First-principles data

B-phase vanadium(IV) oxide; r²SCAN; atomic volume: 11.3 Å3/atom [observed: volume 11.42 Å³/atom (diffraction)]
alpha-quartz silicon(IV) oxide, pair made of a sulfur-for-oxygen substitution and a vacancy on the oxygen sublattice; HSE06 (remark: S_O–v_O(+2) has rearranged away from the named sites; S_O–v_O(+2) may not be converged; S_O(+2) may not be converged; the host may rearrange around S_O(+2)); Eb for Fermi energy at the valence band edge (energy released on pairing): -0.72 eV
Cd₄S₅Zn (R3m), lithium-for-zinc substitution; r2SCAN with HSE06 band edges; zero-phonon line for electron capture in charge state 0: 1.84 eV; Franck–Condon shift for electron capture at charge 0: 0.69 eV; mean phonon energy Eph for capture of an electron by the 0 charge state: 20 meV; lower limit on the Huang–Rhys factor for electron capture by a center of charge 0: 33.9; classical barrier for nonradiative electron capture in the 0 charge state: 0.48 eV; PL peak position for radiative electron capture by the 0 charge state: 1.15 eV
α-molybdenum monoboride, dilute Al dopant; r²SCAN (remark: it replaces Mo; with a chemical potential of -0.75 eV for the replaced atom); ΔH_sol (elemental solute reference): 0.34 eV